DFT results

Experimentally, YSe (Fm-3m) has a bulk modulus of 82 GPa (powder, high-pressure energy-dispersive XRD). We ran DFT (r2SCAN) on rock-salt yttrium monoselenide (Fm-3m, #225) and found that its compression modulus is 85 GPa.

We ran DFT (r2SCAN) on half-Heusler BiPtLu and found that its surface energy γ of the lowest-energy face in its most stable termination is 1.03 J/m2.

We ran DFT (r2SCAN) on the (111) surface plane of intermetallic Tb2Ni2In (Cmmm, #65) (spin polarization neglected) and found that its electron work function is 3.6 eV.

We ran hybrid DFT (HSE06) on Ti7RuV16O32 (titanium ruthenium vanadium oxide) (I222, #23) (remark: the magnetic order is undecided) and found that its largest atom-resolved magnetic moment is 2.69 μB, its magnetisation μ0M is 0.08 T and its energy change from FM to the most stable non-FM ordering is -175 meV per magnetic atom.

We ran r²SCAN+rVV10 on ordered Mg0.75Cd0.25Te (P-43m, #215) and found that its elongation of the equilibrium crystal habit is 1, its flatness of the Wulff polyhedron is 1, its area fraction of the dominant facet family in the Wulff shape is 95 %, its weighted surface energy γ̄ (Wulff shape) is 0.45 J/m2, its formation energy of a 5 nm nanoparticle is -0.775 eV atom⁻¹ and its equilibrium morphology sphericity is 0.917.

We ran r²SCAN+U, scaled to measurement on Cd2MgSeS2 (Cc, #9) and found that its photoluminescence (PL) emission energy of divalent manganese from r2SCAN with a Hubbard U correction is 2.25 eV.

When Cs2BaNb2O7 (cesium barium niobium oxide) (C2/m, #12) is calculated with DFT (r2SCAN), the net magnetization is 0.0 μB/atom.

We ran r²SCAN+rVV10 on FeSb2Se4 (R-3m, #166) and found that its largest atom-resolved magnetic moment is 3.38 μB and its magnetisation μ0M is 0.00 T.

When Fe3O7P (R3m) is measured, the volume is 11.54 Å³/atom (diffraction). We ran r²SCAN+U on grattarolaite (Fe3O7P) and found that its mean atomic volume is 12 A^3/atom.

We ran r²SCAN+rVV10 on TiTaSe (P4/nmm) and found that its shear modulus μ is 49 GPa and its Young modulus is 119 GPa.

When the (011) surface plane of cesium phosphate (Cs3PO4) (Pnma, #62) is calculated with DFT (r2SCAN), the H2O adsorption energy (ΔE_ads) at a cationic metal or metalloid center is -0.94 eV, the NH3 adsorption energy (ΔE_ads) at a cationic metal or metalloid center is -0.61 eV and the E_ads(H2O) − E_ads(NH3) on a metal or metalloid ion is -0.33 eV.

We ran DFT (r2SCAN) on the (11-20) surface of Fe2Si (P-3m1) and found that its surface energy per unit area is 2.1 J/m2.

When LuFeCo2 (R-3m) is calculated with DFT (r2SCAN), the ΔEf is -0.2 eV atom⁻¹.

When the (010) surface plane of TiGaGe (titanium gallium germanide) (Cmcm, #63) is calculated with RPBE (remark: on (010), next to Ti), the RPBE dissociative adsorption energy of H2O (adjacent fragments) is -0.08 eV.

When Hf4N3 (R3m) is calculated with r²SCAN+rVV10, the ΔEf is -1.7 eV atom⁻¹.

When intermetallic FeCo4Ga (P3m1, #156) is calculated with DFT (r2SCAN), the shear modulus μ is 96 GPa and the Young modulus is 246 GPa.